Simulation summary

| formula | symmetry | system | functional | remark | calculated min. direct gap [eV] | experimental value |
|---|---|---|---|---|---|---|
| Co<sub>2</sub>GeS<sub>2</sub>Se | No. 4 | (010) biaxial strain, ε<sub>∥</sub> = +2.4%, ε<sub>⊥</sub> = 0 | DFT-PBEsol | doubtful: the gap is so narrow that the bands may be crossed or inverted | 0.490 | - |
| GeSi2N4 | P21/m | +1% biaxial strain in the (100) plane, other dimensions held | DFT-PBE | - | 3.402 | - |
| alpha-GeTe | R3m | - | PBE0 | - | 1.216 | - |
| BCT-zinc oxide | - | at p = 3 GPa | DFT-PBEsol | - | 0.725 | ZnO (hexagonal, P63mc) at ambient pressure: band gap = 3.3 eV |
| SbScSe<sub>2</sub>Te | No. 10 | - | rev-vdW-DF2 | - | 0.898 | - |
| O<sub>6</sub>Sb<sub>2</sub>Sn | No. 146 | under uniaxial strain of +1% in the [11-20] direction | PBE+D3(BJ) | - | 1.985 | - |
| ordered Sc<sub>0.5</sub>In<sub>0.25</sub>Al<sub>0.25</sub>N | No. 10 | - | GW (G₀W₀@PBE) | - | 2.719 | - |
| ordered PbZr<sub>0.5</sub>Ti<sub>0.5</sub>O<sub>3</sub> | No. 25 | -2.4% (010) biaxial strain | hybrid DFT (HSE06) | - | 3.672 | - |
| ordered AgTa<sub>0.5</sub>Nb<sub>0.5</sub>O<sub>3</sub> | No. 146 | - | HSE06@PBE | - | 3.760 | - |
| NaLiBi2Se4 | P4mm | - | WC | doubtful: the gap is so narrow that the bands may be crossed or inverted | 0.126 | - |
| WSTe | - | sheet, +0.5% biaxial strain in its plane | PBE0@PBE | - | 2.586 | - |
| molybdenum trioxide (MoO<sub>3</sub>) | - | 2D sheet | HSE06@PBE | - | 4.399 | - |
| Cd6S4SeTe | P3m1 | - | MS2 | doubtful: the gap is so narrow that the bands may be crossed or inverted | 0.074 | - |
| α-cristobalite silica | No. 92 | under uniaxial strain of +2% in the [110] direction | HSE06@PBE | - | 7.347 | unstrained SiO2 (P42/mnm): optical gap = 8.75 eV (single crystal, 290 K, optical absorption threshold) |
| LiNbO3 | C2/m | -2.25% biaxial strain in the (010) plane | DFT-PBE | - | 3.659 | unstrained LiNbO3 (R3c): smallest direct gap = 4.0 eV (single crystal, 298 K, direct transition) |
| C<sub>2</sub>PdRb<sub>2</sub> | No. 164 | - | GW (G₀W₀@PBE) | - | 2.122 | smallest direct gap = 2.77 eV (powder, diffuse reflectance) |
| rutile (titanium dioxide) | - | at p = 4.5 GPa | HSE03 | - | 3.001 | TiO2 (rutile, P42/mnm) at ambient pressure: smallest direct gap = 3.2 eV |
| Au<sub>3</sub>Sb<sub>4</sub>Y<sub>3</sub> | No. 220 | -1.2% (001) biaxial strain | r2SCAN+rVV10 | - | 0.868 | - |
| ordered BaHf<sub>0.5</sub>Zr<sub>0.5</sub>O<sub>3</sub> | No. 123 | - | DFT-PBEsol | - | 3.382 | - |
| F<sub>8</sub>GePb | No. 12 | - | r2SCAN+rVV10 | - | 3.105 | - |
| GeO<sub>4</sub>Ti | No. 65 | - | hybrid DFT (HSE06) | - | 2.760 | - |
| As<sub>6</sub>Ga<sub>7</sub>P | No. 160 | -3.6% (0001) biaxial strain | DFT-PBE | - | 0.456 | - |
| ordered NaMnP<sub>0.25</sub>As<sub>0.75</sub> | No. 25 | ↑↓↑↓ spin stacking of (100) planes | DFT-PBEsol | - | 0.273 | - |
| Cd7SeSTe5 | Cm | - | WC | - | 0.525 | - |